Within CHGNet 0.3.0 (machine-learned potential), L12 InPt<sub>3</sub> is found to have a volume of 16.6 Å³/atom. When it is measured, the volume is 15.86 Å³/atom (diffraction). ordered InP<sub>0.2</sub>As<sub>0.8</sub> (I-4, no. 82) (-2% [100] uniaxial strain) was studied in PET-MAD-S 1.6+D3(BJ) (machine-learned potential), where its energy relative to the unstrained cell equals 1.579 meV/atom and its uniaxial stress, positive in tension equals -0.936 GPa. Within SevenNet-l3i5 (machine-learned potential), TaAlBa<sub>2</sub>O<sub>6</sub> (P4/mmm, no. 123) is found to have an elastic constant C44 of 112.0 GPa. Hf3ZrO8 (P-4m2) (-1% biaxial strain in the (100) plane) was studied in mBJ, where its theoretical band gap equals 5.37 eV. ordered Ga<sub>0.2</sub>Al<sub>0.8</sub>As (R3m, no. 160) (+1.2% [0001] uniaxial strain) was studied in PET-OMat-S (machine-learned potential), where its volume equals 23.8 Å³/atom. TiTaN2 (P-6m2) was studied in MACE-MPA-0 (machine-learned potential) (remark: without LO-TO splitting), where its top optical phonon equals 661 cm-1. Within HSEsol, wurtzite MgTe (P6<sub>3</sub>mc, no. 186) (biaxial ε<sub>∥</sub> = -3.6%, (0001) plane) is found to have a theoretical band gap of 3.08 eV. Measurements on unstrained MgTe (β, wurtzite, P63mc) find a band gap of 3.49 eV (direct). Within GGA-PBE, Pt<sub>20</sub>Mn<sub>3</sub>P<sub>6</sub> (Fm-3m, no. 225) is found to have a largest spin moment on one atom of 4.250 μB. Within r2SCAN+D3(BJ), ordered In<sub>0.5</sub>Ga<sub>0.5</sub>S (P3m1, no. 156) is found to have a mean electron mass of 0.20 m_e. Within GFN1-xTB (tight binding), zinc blende Si<sub>0.5</sub>Ge<sub>0.5</sub> is found to have a volume of 23.1 Å³/atom. BaTiO3 (Pm-3m) (on the lattice of SrTiO3) was studied in PBE0, where its theoretical band gap equals 4.03 eV. Experimentally, unstrained BaTiO3 (Pm-3m) has a band gap of 3.41 eV (thermal gap from high-temperature equilibrium conductivity (above 600 C), conductivity minimum vs PO2). Within GGA-PBE, ZrSc<sub>2</sub>BaO<sub>6</sub> (R32, no. 155) is found to have a volume of 13.6 Å³/atom. Within HSE06@PBE, LiGeNbO<sub>5</sub> (Pnma, no. 62) (-1.5% [100] uniaxial strain) is found to have a theoretical band gap of 5.46 eV. Within PET-MAD-S 1.6 (machine-learned potential), In<sub>2</sub>S<sub>2</sub>Te (I4/mmm, no. 139) is found to have an elastic constant C11 of 27.43 GPa, an elastic constant C12 of 97.58 GPa, an elastic constant C13 of 54.59 GPa, an elastic constant C33 of 72.12 GPa and an elastic constant C44 of -11.92 GPa. Within r²SCAN, Mn<sub>2</sub>Ni<sub>2</sub>SrO<sub>8</sub> (R-3, no. 148) is found to have a net moment of 0.00 μB/atom. Within GFN1-xTB (tight binding), HfSi2N4 (R3m) (-2% biaxial strain in the (11-20) plane) is found to have a volume of 9.9 Å³/atom. Within GGA-PBE, PbCdS<sub>2</sub> (R3m, no. 160) (remark: without LO-TO splitting) is found to have a top optical phonon of 263 cm-1. Ir<sub>4</sub>MoTi (F-43m, no. 216) was studied in GGA-PBE, where its density of states within about 0.2 eV of the Fermi level equals 1.304 states/eV per atom. BaCuCoAs2 (F222) was studied in SevenNet-l3i5 (machine-learned potential), where its energy of formation equals -0.53 eV/atom. Al<sub>2</sub>RuWTi (I4mm, no. 107) (-1% [100] uniaxial strain) was studied in GGA-PBEsol, where its theoretical band gap equals 0.00 eV. Within revPBE, PtSnHf<sub>2</sub>S<sub>8</sub> (P2/m, no. 10) (-0.8% [100] uniaxial strain) is found to have a hole mass (harmonic mean over directions) of 0.669 m_e. Within SevenNet-0 (machine-learned potential), NiFeTe<sub>2</sub> (P-3m1, no. 164) (biaxial ε<sub>∥</sub> = -3.6%, (11-20) plane) is found to have a volume of 17.6 Å³/atom. In2GaAlO6 (P-6m2) was studied in r²SCAN, where its volume equals 11.2 Å³/atom. TiZrBa<sub>2</sub>O<sub>6</sub> (P4/mmm, no. 123) ([100], [001] shear strain component = +1.2%) was studied in rigid-ion Morse (force field), where its energy relative to the unstrained cell equals 0.632 meV/atom and its shear stress equals 1.214 GPa. K<sub>2</sub>ZnH<sub>2</sub>Br<sub>2</sub> (P4/mmm) was studied in PBE+D3(BJ), where its volume equals 22.8 Å³/atom. cubic spinel In<sub>2</sub>CdO<sub>4</sub> (biaxial ε<sub>∥</sub> = +0.75%, (110) plane) was studied in GGA-PBE (remark: doubtful), where its hole mass (harmonic mean over directions) equals 1.696 m_e. Within GGA-PBEsol, Cd<sub>3</sub>BN<sub>3</sub> (P4/mmm, no. 123) (-1% [100] uniaxial strain) is found to have a lattice constant c of 8.502 Å, a density of 7.050 g/cm³, a mean distance to the nearest neighbour of 1.890 Å, a shortest distance from B to its first shell of neighbours of 1.356 Å, a longest distance from B to its first shell of neighbours of 1.356 Å and a mean transverse strain of 0.319 %. Ga<sub>2</sub>NiLa (Cmmm, no. 65) (at 3 GPa) was studied in GGA-PBEsol, where its volume equals 18.6 Å³/atom. Within MACE-MPA-0+D3(BJ) (machine-learned potential), ordered Ga<sub>0.5</sub>Al<sub>1.5</sub>O<sub>3</sub> (R32, no. 155) (ordering with R32 symmetry, 38% of pairs unlike) is found to have an energy of formation of -2.96 eV/atom. Within LAK, CSi<sub>3</sub> (P3m1, no. 156) is found to have a volume of 15.1 Å³/atom. Within WC, CuSn3 (P63/mmc) is found to have a density of states within about 0.2 eV of the Fermi level of 0.573 states/eV per atom. Within GGA-PBEsol, VHf<sub>4</sub>C<sub>5</sub> (I4/mmm, no. 139) is found to have an energy of formation of -0.84 eV/atom.